orthorhombic ZnSb (Pbca) by r2SCANh -> mean atomic volume 24.4 A^3/atom; vs expt.: volume = 24.41 Å³/atom (diffraction)
tetragonal trizinc diphosphide by rVV10 -> mean atomic volume 19.3 A^3/atom; vs expt.: volume = 18.59 Å³/atom (diffraction)
GdCd₄O(BO₃)₃ (Cm) by r2SCAN0 -> mean atomic volume 11.9 A^3/atom; vs expt.: volume = 12.04 Å³/atom (293 K, diffraction)
Cs₂Ba₃(P₂O₇)₂ (P2₁2₁2₁) by BEEF-vdW -> mean atomic volume 18.7 A^3/atom; vs expt.: volume = 17.60 Å³/atom (296 K, diffraction)